With r²SCAN's bands fitted to HSE06's (with spin-orbit coupling), we obtain for Cu$_2$O$_8$Sr$_5$ (space group I4/mmm) a band gap used in the calculation (HSE06 with spin-orbit coupling) of 2.00 eV.

Calculations on auricupride (AuCu$_3$) with DFT-r2SCAN yield a cell volume per atom of 13.0 Å^3/atom. In the lab, it shows a volume of 13.08 Å³/atom (diffraction).

With DFT-r2SCAN, we obtain for CrO$_2$ (chromium dioxide) (space group I4/m) a reflectance difference between polarizations at 633 nm of 4 points and a CIELAB a* − b* of 9.0.

With r²SCAN+rVV10, we obtain for Cl$_6$K$_2$Th (space group P-62m) (remark: with a line 83% as strong at 192 cm⁻¹) a strongest Raman mode frequency of 266 cm^-1.

With Boltzmann equation in r²SCAN+rVV10, we obtain for As$_6$Cd$_2$Zn (space group F222) (temperature: 300) a directionally averaged lattice thermal conductivity κ$_L$ at 300 K from the r2SCAN phonon BTE of 2.29 W m⁻¹ K⁻¹, a lowest directional κ$_L$ at 300 K (r2SCAN, phonon BTE) of 1.87 W m⁻¹ K⁻¹, a ratio of maximum to minimum directional lattice thermal conductivity at 300 K from the Boltzmann transport equation with the r2SCAN functional of 1.68 and an average relative linewidth ⟨Γ/ω⟩ at 300 K from the r2SCAN phonon Boltzmann equation of 2.05 %.

Calculations on the (311) surface plane of O$_3$RbTe (space group Fm-3m) with DFT-r2SCAN (remark: perhaps lowered by a distortion) yield a surface energy γ of 0.39 J/m^2.

Calculations on B$_2$H$_3$NO$_3$ (space group R3) with DFT-HSE06 yield a calculated E$_g$ (direct) of 6.72 eV.

Calculations on CaGdMoO$_6$Ti (space group P2$_1$) with r²SCAN+U yield a shear modulus μ of 76 GPa and a tensile modulus of 195 GPa.